Ga₂TeSe (space group R3m, rhombohedral), at p = 3 GPa by PBE+D3(BJ) => V/N 25.1 Å³/atom
InB7N8 (space group Amm2) by rev-vdW-DF2 => V/N 9.7 Å³/atom
BiSbSeTe₂ (space group R3m, rhombohedral), under biaxial strain of +3.6% in the (0001) plane by PBEsol+D3(BJ) => V/N 30.6 Å³/atom
Cd₃Se₂Te (space group Cmc2₁, orthorhombic), under biaxial strain of +2% in the (010) plane by SevenNet-l3i5+D3(BJ) (machine-learned potential) => V/N 31.3 Å³/atom
HgMg₃S₂Se₂ (space group Cmm2, orthorhombic) by PBEsol => elastic-constant Debye temperature TD 225.3 K
Mg2CdZnSe4 (space group R-3m) by RPBE => K0 60 GPa
Li2NbSbO6 (space group R3), R3 order with 100% unlike pairs by LDA => E − E(R3 order, 46% unlike pairs) -80.04 meV atom⁻¹
LuIn2Bi2As (space group P-6m2), at 1.5 GPa by SCAN => D(E) averaged from about 0.2 eV below to about 0.2 eV above EF 0.075 states/eV per atom
CsCdAs₃O₆ (space group R3, rhombohedral) by PBEsol => average electron effective mass 0.89 m_0
Fe9Pt2Ge (space group Cmmm), -1.5% uniaxial strain along [100], other dimensions held by PBE => magnetic moment per atom 1.90 μB per atom
BaSrZr2O6 (space group Pmm2) by r²SCAN => average electron effective mass 0.52 m_0
B₄N₃P (space group Cm, monoclinic), under biaxial strain of -1.5% in the (001) plane by PBE => computed band gap 1.24 eV
KAlZr₂O₆ (space group P4/mmm, tetragonal) by HSE06@PBE => computed band gap 1.29 eV
ScB₇N₈ (space group Cm, monoclinic) by PET-MAD-S 1.6+D3(BJ) (machine-learned potential) => lowest zone-centre optic mode frequency (negative when imaginary) 98.37 cm-1
titanium dioxide (TiO₂) (space group P3₂21, trigonal), under biaxial strain of +0.8% in the (0001) plane by PET-OMAD-S (machine-learned potential) => strain energy 0.475 meV atom⁻¹, mean in-plane stress σ∥ (positive = tensile) 0.492 GPa
ZnGeN2 (space group R3m) by LDA => lowest zone-centre optic mode frequency (negative when imaginary) 122.7 cm-1
Ga₂SiO₅ (space group Pnnm, orthorhombic), under biaxial strain of +1% in the (010) plane by PBE => largest O–ligand distance in the first coordination shell 1.916 angstrom, strain component in the direction normal to (010) -0.819 %
HfZrNbGeO8 (space group I-4) by PBEsol (remark: doubtful) => D(E) averaged from about 0.4 eV below to about 0.4 eV above EF 0.310 states/eV per atom
Sn₃Si₅ (space group P3m1, trigonal) by PET-OMAD-S (machine-learned potential) => E_f 0.15 eV per atom
B20 osmium monosilicide by PBEsol => hole effective mass mh* harmonically averaged over directions 1.611 m_0, G_VRH 84.05 GPa, isotropic Young's modulus in the Voigt–Reuss–Hill (VRH) scheme 225.1 GPa, stiffness matrix element C11 275.4 GPa, stiffness matrix element C12 212.7 GPa
V₃MoRu₂B (space group Fd3̄m, cubic) by PBE => V/N 13.4 Å³/atom
antiperovskite Fe₃PdN by SevenNet-0 (machine-learned potential) => V/N 11.5 Å³/atom
HfZrTiN3 (space group P3m1), +0.75% biaxial strain in the (0001) plane by PET-OMat-S (machine-learned potential) => V/N 11.3 Å³/atom
AgCuSn8 (space group C222) by PBEsol => mass per unit volume 7.709 g/cm^3, mean nearest-neighbour distance 2.769 angstrom, cell parameter a 6.447 angstrom, b 11.59 angstrom, unit-cell edge length c 6.463 angstrom, average distance from the Ag site to its 8 nearest neighbors 2.886 angstrom
α-quartz silica, ε_[0001] = +2%, uniaxial by GLLB-SC => computed min. direct gap 9.875 eV; vs experiment: unstrained SiO2 (P42/mnm): optical gap 8.75 eV (single crystal, 290 K, optical absorption threshold)
Hf₂Ti₅IrSi₈ (space group Pm, monoclinic) by PBEsol => V/N 14.9 Å³/atom
LiYPCl (space group R3m, rhombohedral), (0001)-plane biaxial strain: +2.25%, cell clamped out of plane by r2SCAN+rVV10 (remark: doubtful: a control may not isolate what it is meant to, or may not be quite as described) => hole effective mass mh* harmonically averaged over directions 1.955 m_0, strain energy 7.459 meV atom⁻¹, mean in-plane stress σ∥ (positive = tensile) 2.481 GPa
A-type lanthana by GW (G0W0 from PBE) => computed band gap 5.66 eV; vs experiment: band gap 5.4 eV (single crystal, optical absorption edge)
SrYIr4C4 (space group F222), at 4 GPa by PBEsol => V/N 13.8 Å³/atom
hcp silver by PET-OMat-S (machine-learned potential) => V/N 17.9 Å³/atom; vs experiment: volume 17.81 Å³/atom (diffraction)
GeSiCSn (space group P3m1, trigonal) by PET-OMat-S (machine-learned potential) => V/N 18.4 Å³/atom
Fe4Ni (space group C2/m), +1.5% biaxial strain in the (100) plane by PBE => magnetic moment per atom 2.17 μB per atom; vs experiment: unstrained Fe0.8Ni0.2 (alloy): saturation moment per atom 2.22 μB